zinc-blende AlAs (space group F-43m)
functional: GFN1-xTB (tight binding)
mean atomic volume: 21.7 A^3/atom
expt.: volume 22.67 Å³/atom (diffraction)

InTe (space group P6₃/mmc, #194)
functional: SevenNet-0+D3(BJ) (machine-learned potential)
mean atomic volume: 35.6 A^3/atom
expt.: InTe (Fm-3m): volume 29.22 Å³/atom (diffraction)

Hf₂ZrMoN₄ (space group P4mm, #99)
functional: r²SCAN
density of states within about 0.2 eV of the Fermi energy: 0.446 states/eV per atom

Hf4SSe7 (space group P3m1), +2% biaxial strain in the (0001) plane
functional: rev-vdW-DF2
strain-induced change in total energy: 8.032 meV atom⁻¹
average in-plane normal stress (+ tensile, − compressive): 2.588 GPa